When YScV2O8 [I-4m2] is calculated with DFT (r2SCAN), the density is 4.002 g/cm³, the mean distance to the nearest neighbour is 1.796 Å, the lattice constant a is 6.977 Å, the lattice constant c is 6.202 Å, the mean distance from Y to its 8 nearest neighbours is 2.343 Å and the mean distance from Sc to its 8 nearest neighbours is 2.277 Å.

We ran hybrid DFT (HSE06) on Fe5Al2 [R-3m] and found that its net moment is 1.98 μB/atom.

We ran hybrid DFT (HSE06) on TaW4N5 [Amm2] and found that its density of states within about 0.2 eV of the Fermi level is 0.385 states/eV per atom.

We ran OFR2 on Ni5InTe [P4/mmm] and found that its theoretical band gap is 0.00 eV.

We ran SCAN on NaLiTlSb [R3m] (remark: doubtful: it includes the strain energy of another functional's geometry) and found that its energy of formation is -0.35 eV/atom.

We ran DFT (PBEsol) on CuPO2 [I-42d] (on the lattice of CuBO2) and found that its lowest optical phonon at the zone centre (negative if imaginary) is -765.9 cm⁻¹.

When Zn6TiO8 [Fm-3m] is calculated with rigid-ion Morse (force field), the lowest optical phonon at the zone centre (negative if imaginary) is 94.15 cm⁻¹.

When PbSn3Se4 [Cmmm] is calculated with DFT (r2SCAN), the density is 6.564 g/cm³, the mean distance to the nearest neighbour is 3.013 Å, the lattice constant a is 8.571 Å, the lattice constant b is 12.12 Å, the lattice constant c is 4.284 Å and the mean distance from the Se site to its 6 nearest neighbours is 3.030 Å.

When zinc-blende indium nitride (under biaxial strain of -0.8% in the (001) plane) is calculated with SCAN0, the volume is 15.1 Å³/atom. As measured, unstrained InN (P63mc) has a volume of 15.39 Å³/atom (diffraction).

We ran rVV10 on Mo3WS4Se4 [P1] and found that its highest zone-centre vibration of the computed cell is 408.0 cm⁻¹ and its energy of mixing from MoSSe and WSSe in the Cm structure is -1.804 meV/atom.

When AgPbSeI [R3m] is calculated with DFT (r2SCAN), the lowest optical phonon at the zone centre (negative if imaginary) is 46.02 cm⁻¹.

We ran MS2 on Cu2Al7 [P-31m] (remark: doubtful) and found that its density of states within about 0.2 eV of the Fermi level is 0.316 states/eV per atom.

We ran DFT (PBEsol) on α-boron [R-3m] and found that its elastic constant C33 is 611.5 GPa, its elastic constant C44 is 205.7 GPa, its Poisson's ratio (Hill average) is 0.144, its longitudinal speed of sound in a polycrystal is 13.99 km/s, its transverse speed of sound in a polycrystal is 9.022 km/s and its elastic Debye temperature is 1530 K. Measurements on B (phase not stated) find a Poisson's ratio of 0.21 (fiber), a longitudinal speed of sound of 14.2 km/s (ceramic, ultrasonic velocity), a transverse speed of sound of 9 km/s and a Debye temperature of 1220 K (calorimetric, fit at T near theta/2).

When Pd4AuSn [C2/m] (-0.75% axial strain in the [001] direction) is calculated with r2SCAN+SOC, the volume is 16.0 Å³/atom.

We ran DFT (PBEsol) on MoRuCoSi3 [Pmm2] and found that its volume is 14.4 Å³/atom.

When cinnabar (mercury sulfide) [P3221] (under biaxial strain of +3% in the (0001) plane) is calculated with r2SCAN+D3(BJ) (remark: without LO-TO splitting), the top optical phonon is 343 cm-1. As measured, unstrained HgS (P3121) has a highest zone-centre phonon of 342 cm⁻¹ (Raman and infrared spectroscopy).

When TiAgF6 [P-1] is calculated with SevenNet-l3i5 (machine-learned potential), the lowest optical phonon at the zone centre (negative if imaginary) is 51.87 cm⁻¹.

When Pb3MoO6 [R-3] is calculated with DFT (PBEsol) (remark: without LO-TO splitting), the top optical phonon is 703 cm-1.

We ran PET-OMAD-S+D3(BJ) (machine-learned potential) on Cu2GaAlO4 [P-6m2] (remark: without LO-TO splitting) and found that its top optical phonon is 792 cm-1.

We ran DFT (PBEsol) on Na3LuO3 [Pm-3m] and found that its bulk modulus is 93 GPa.

When MnCo2Sn [Fm-3m] (shear strain of +3.38% between the [110] and [001] directions) is calculated with HSE12s (remark: doubtful), the energy relative to the unstrained cell is 4.776 meV/atom and the shear stress is 2.771 GPa.

We ran WC on ordered Ga0.5Al0.5N [P-4m2] (7.5 GPa) and found that its theoretical smallest direct gap is 2.901 eV.

We ran hybrid DFT (HSE06) on Au2CdSiTe4 [I-42m] and found that its hole mass (harmonic mean over directions) is 0.094 m_e.

We ran DFT (PBEsol) on YCuZnAl [R3m] and found that its energy of formation is -0.34 eV/atom.